r²SCAN gives the titanium gallium oxide TiGaO3 (space group R3c) a D(E) averaged from about 0.2 eV below to about 0.2 eV above EF of 0.531 states/eV per atom, a spin polarization near the Fermi level of 99.99 % and a largest local magnetic moment (spin contribution) of 0.687 μ_B.

GGA-PBEsol gives the magnesium iron oxide MgFeO3 (space group R-3) (ε_[0001] = -2%, uniaxial) a calculated band gap Eg of 0.0 eV.

r²SCAN predicts that SnGeSi2O8 (space group Cmm2) ((001) biaxial strain, ε = -1%) has a maximum distance from O to its first-shell neighbors of 2.207 angstrom and an εzz (z normal to the (001) plane) of 0.597 %.

PET-OMat-S (machine-learned potential) gives the scandium aluminum nitride ScAl2N3 (space group P3m1) ((0001) biaxial strain, ε = -1%) a mean atomic volume of 12 Å³ per atom.

GGA-PBE gives marcasite iron(II) disulfide ((001) biaxial strain, ε = -1%) a conduction-band effective mass of 1.48 mₑ.

PET-MAD-S 1.6 (machine-learned potential) predicts that PbSiC2 (space group P3m1) has a C44 of 71.15 GPa, a Poisson's ratio (Voigt–Reuss–Hill average) of 0.245, a polycrystalline longitudinal sound velocity of 5.919 km s⁻¹, a transverse wave speed cT in a polycrystalline solid of 3.442 km s⁻¹ and a ΘD (elastic) of 469.7 K.

rev-vdW-DF2 gives GeHfCSn (space group R3m) a D(E) averaged from about 0.2 eV below to about 0.2 eV above EF of 0.382 states/eV per atom and a Fermi velocity averaged over the Fermi surface of 7.060 10⁵ m/s.

PW91 predicts that Pd3NiGeSi3 (space group Pm) has a mean atomic volume of 15 Å³ per atom.

PET-MAD-S 1.6 (machine-learned potential) gives Bi2InN3 (space group P-3m1) a mean atomic volume of 15 Å³ per atom.

LDA predicts that 2H-WSSe has a mean atomic volume of 18 Å³ per atom.

MACE-MPA-0 (machine-learned potential) predicts that the scandium gallium aluminum nitride ScGaAl2N4 (space group Pm) has a Hill shear modulus of 80.53 GPa, a VRH Young's modulus of 207.0 GPa, a Poisson's ratio (Voigt–Reuss–Hill average) of 0.285, a polycrystalline longitudinal sound velocity of 8.243 km s⁻¹, a transverse wave speed cT in a polycrystalline solid of 4.518 km s⁻¹ and a ΘD (elastic) of 658.4 K.

GGA-PBEsol gives zinc-blende HgSe (space group F-43m) (+1.5% biaxial strain in the (001) plane) a strain energy per atom of 1.368 meV per atom and a mean in-plane normal stress in the tension-positive convention of 0.528 GPa.

rev-vdW-DF2 predicts that h-boron nitride (+1.5% [0001] uniaxial strain, lateral dimensions fixed) has a lowest q = 0 optical phonon frequency ν_opt (minus sign if imaginary) of 31.72 cm⁻¹.

GGA-PBE gives t-zirconium dioxide (at 2 GPa) a mean atomic volume of 11 Å³ per atom. Experiment gives ZrO2 (P42/nmc) at ambient pressure a volume of 11.13 Å³/atom (diffraction).

GGA-PBEsol gives the tin germanide SnGe7 (space group R3m) (+3% (0001) biaxial strain, out-of-plane dimension fixed) a D(E) averaged from about 0.2 eV below to about 0.2 eV above EF of 0.067 states/eV per atom, a strain energy per atom of 18.92 meV per atom and a mean in-plane normal stress in the tension-positive convention of 4.040 GPa.

HSE06@PBE predicts that Ga4PAs3 (space group Pm) (at 2 GPa) has a calculated band gap Eg of 1.6 eV. In the lab, Ga4PAs3 (alloy, F-43m) shows a band gap of 1.72 eV (film, photoluminescence).

GGA-PBE predicts that the zinc hafnium oxide ZnHfO3 (space group R3c) ((11-20) biaxial strain, ε = +1%) has a mean atomic volume of 12 Å³ per atom.

r²SCAN gives NaGeVO5 (space group C2/c) a largest local magnetic moment (spin contribution) of 0.000 μ_B.

r²SCAN predicts that RhGe (space group Pnma) (+2.4% uniaxial strain along [100], other dimensions held) has a D(E) averaged from about 0.2 eV below to about 0.2 eV above EF of 0.459 states/eV per atom, a strain energy per atom of 8.374 meV per atom and a uniaxial normal stress (compression negative) of 7.328 GPa.

HSE06@PBE gives In2GaAl3As6 (space group Cm) (+2% biaxial strain in the (010) plane) a calculated band gap Eg of 0.8 eV.

GGA-PBE gives Sn2Pt2S7Se (space group Cm) (-3% uniaxial strain along [010]) a conduction-band effective mass of 0.44 mₑ.

revPBE predicts that NaKCl2 (space group P4/mmm) has an enthalpy of formation of -1.8 eV per atom.

rev-vdW-DF2 gives the strontium calcium bromide SrCaBr4 (space group P4/nmm) a calculated band gap Eg of 2.9 eV.

PET-MAD-S 1.6 (machine-learned potential) predicts that AlZr intermetallic (space group P-6m2) has a mean atomic volume of 19 Å³ per atom.